Simulation summary

[PET-OMAD-S (machine-learned potential)] CGaTi2 (R3m, #160): volume per atom = 13 Å^3/atom
[PBEsol] NiSe2 (C2/m, #12), +3.6% biaxial strain in the (001) plane, other dimensions held: DOS within ~0.2 eV of EF = 0.560 states/eV per atom, energy difference ΔE with respect to the unstrained lattice = 30.24 meV atom⁻¹, average in-plane stress (tensile positive) = 7.102 GPa
[r2SCAN] Al4C6Nb3 (R-3m, #166): DOS within ~0.4 eV of EF = 0.236 states/eV per atom
[SevenNet-l3i5 (machine-learned potential)] BaTiO3 (Amm2): volume per atom = 14 Å^3/atom; vs measured: volume 12.87 Å³/atom (diffraction)
[N12] PbW3 (Pm-3n, #223): volume per atom = 17 Å^3/atom
[r2SCAN] Hf2S7SeZr2 (P3m1, #156), +2% uniaxial strain along [0001]: hole effective mass (harmonic mean over directions) = 0.327 m₀
[MACE-MPA-0 (machine-learned potential)] CrTe2 (Pnnm), -0.5% biaxial strain in the (001) plane (remark: not the ground state): energy difference ΔE with respect to the unstrained lattice = 0.442 meV atom⁻¹, average in-plane stress (tensile positive) = -0.552 GPa
[r2SCAN+SOC] Al4Rh5Tl (P4/mmm, #123): DOS within ~0.2 eV of EF = 0.260 states/eV per atom
[N12] MnPt7 (I4/mmm, #139), +0.5% uniaxial strain along [110]: DOS within ~0.2 eV of EF = 1.158 states/eV per atom, DOS spin polarization near EF = 21.30 %, largest local magnetic moment (spin contribution) = 3.569 μB
[GW (G₀W₀@PBE)] InF3 (Pm-3m): calculated band gap = 7.7 eV; vs measured: InF3 (R-3c): band gap 8.2 eV
[HSE06] Hg2MgTe5Zn2 (F222, #22): lattice parameter a = 6.359 angstrom, b = 6.358 angstrom, lattice parameter c = 32.05 angstrom, density = 6.121 g/cc, mean distance to the closest neighbouring atom = 2.737 angstrom
[HSE06] Ir2Sc3Zn (P4/mmm, #123) (remark: doubtful: it includes the strain energy of another functional's geometry): enthalpy of formation = -1.0 eV atom⁻¹
[r2SCAN] AsCeORu (P4/nmm, #129): single-crystal elastic constant C13 = 73.03 GPa, single-crystal elastic constant C33 = 107.0 GPa, single-crystal elastic constant C44 = 49.92 GPa, largest local magnetic moment (spin contribution) = 0.725 μB, polycrystalline Poisson's ratio ν (Hill average) = 0.273, polycrystalline longitudinal sound velocity = 4.752 km s⁻¹
[PBEsol] CdO2S12Si4Sr4Zn (P-4, #81), +3% uniaxial strain along [100]: volume per atom = 23 Å^3/atom
[PBEsol] Cs2La2SSe3 (P3m1, #156): bulk modulus B = 36 GPa
[r2SCAN] C16H6Cl2N4 (P2_1/c, #14): me* = 2.52 m₀
[MACE-MPA-0 (machine-learned potential)] BCSc6 (P2/m, #10): enthalpy of formation = -0.1 eV atom⁻¹
[MGGAC] BrCs3O4S (P-43m, #215): me* = 0.54 m₀
[PBEsol] F4La2SrTe2 (I4/mmm, #139), -1% uniaxial strain along [001]: volume per atom = 20 Å^3/atom
[MACE-MPA-0 (machine-learned potential)] YSi3 (Pm-3m): volume per atom = 18 Å^3/atom
[r2SCAN-L] SeZr3 (Cmcm, #63): DOS within ~0.2 eV of EF = 0.596 states/eV per atom
[r2SCAN] CmPd3 (Pm-3m), +3% uniaxial strain along [110]: calculated band gap = 0.0 eV
[HSE06] Cs3O4RbRh (Cm, #8), +3.6% shear strain between [010] and [100]: largest local magnetic moment (spin contribution) = 1.705 μB, energy difference ΔE with respect to the unstrained lattice = 1.311 meV atom⁻¹, σ_shear = 0.322 GPa
[HSE06] As2BaCa2OSr (I4mm, #107): me* = 0.26 m₀
[OFR2] CdMnOS (Pmmn, #59), spins parallel: DOS within ~0.4 eV of EF = 0.287 states/eV per atom, DOS spin polarization near EF = 27.38 %, largest local magnetic moment (spin contribution) = 4.037 μB
[HISS] C14H14N4O6 (P-1), +3% uniaxial strain along [100]: calculated band gap = 4.3 eV
[TM] GdMnSi (P4/nmm, #129): net magnetic moment μ = 3.1 μ_B/atom; vs measured: saturation moment per atom 1.7 μB (PbFCl type, 77 K, magnetisation)
[SevenNet-0 (machine-learned potential)] Cl6NiSn (R-3, #148): enthalpy of formation = -0.8 eV atom⁻¹
[N12] stannite Cu2GeS4Zn (I-42m, #121): median energy of optical transitions = 5.140 eV
[SOGGA] Sc2Al3BN6 (R3), +3% biaxial strain in the (0001) plane: volume per atom = 11 Å^3/atom
[HSE06] AgPdPtZn (I4/mmm, #139): volume per atom = 15 Å^3/atom
[r2SCAN] CsKMgPb (Ama2, #40): enthalpy of formation = -0.2 eV atom⁻¹